Simulation summary

KOH in P21/c | r2SCAN | cell length a 5.609 angstrom | cell length b 3.967 angstrom | cell length c 7.843 angstrom | lattice angle β 110.88 degrees; vs observed: a = 5.947 Å (77 K, neutron powder diffraction, on the paper's own axes)
chalcopyrite InCuSe2 | LAK | cell length a 5.914 angstrom | cell length c 11.863 angstrom; vs observed: a = 5.8, c = 11.5 Å (chalcopyrite)
RbSn2Br5 in I4/mcm | vdW-DF-cx | cell length a 8.271 angstrom | cell length c 14.600 angstrom; vs observed: a = 8.433, c = 14.735 Å (tetragonal, (NH4)Pb2Br5 type, 295 K, neutron powder diffraction)
Ni3B in Pnma | PBE+D3 | cell length a 5.134 angstrom | cell length b 6.566 angstrom | cell length c 4.348 angstrom; vs observed: a = 5.227, b = 6.613, c = 4.39 Å (powder XRD, on the paper's own axes)